1. triclinic NaC₉H₇O₇ [P1̄], -1.5% strain applied along the [001] axis: PET-OMAD-S (machine-learned potential) atomic volume 10.1 Å³ per atom [lab value: unstrained NaC9H7O7 (P-1): volume 10.08 Å³/atom (296 K, diffraction)]
2. rhombohedral Ir₂Pt₅Ge₃Si₅ [R3m]: GGA-PBEsol enthalpy of formation -0.13 eV atom⁻¹
3. monoclinic TaNbO₅ [Cm]: r2SCAN0 theoretical band gap Eg 5.47 eV
4. orthorhombic CdZrO₃ [Pnma]: LDA theoretical minimum vertical band gap 2.430 eV
5. tetragonal Ba₂Sr₂Zn [I4/mmm]: LDA average DOS within approximately ±0.2 eV of the Fermi level 1.225 states/eV per atom
6. rhombohedral Sc₄Pt₂PdNi [R3̄m], pressurized to 8 GPa: GGA-PBEsol atomic volume 16.0 Å³ per atom
7. orthorhombic Cs₂PdO₂ [Immm]: r²SCAN bulk modulus 57 GPa
8. trigonal SrPb₂Te₃ [P3̄m1]: HSE12s theoretical minimum vertical band gap 1.665 eV, median photon energy of the optical transitions 3.314 eV
9. Rb3NaAu2P2 [Pm]: HSE06 theoretical band gap Eg 1.30 eV
10. rhombohedral NbGaO₂ [R3̄m]: RPA@r2SCAN enthalpy of formation -1.76 eV atom⁻¹
11. monoclinic Pb₂SnZnSe₄ [Pm]: r2SCANh theoretical minimum vertical band gap 2.194 eV, median photon energy of the optical transitions 4.639 eV
12. Cs2MgMnAg2S4 [C222]: SevenNet-0+D3(BJ) (machine-learned potential) enthalpy of formation -0.91 eV atom⁻¹
13. tetragonal Pd₃Zn₂In [P4/mmm]: LDA+SOC average DOS within approximately ±0.2 eV of the Fermi level 0.392 states/eV per atom
14. MnH2 [I4/mmm], at 15 GPa: GGA-PBEsol (remark: not the ground state) atomic volume 4.9 Å³ per atom
15. tetragonal Ru₄CuAl₅ [P4/mmm]: GGA-PBEsol theoretical band gap Eg 0.00 eV
16. monoclinic La₃AgO₆ [P2/m]: GGA-PBEsol enthalpy of formation -2.75 eV atom⁻¹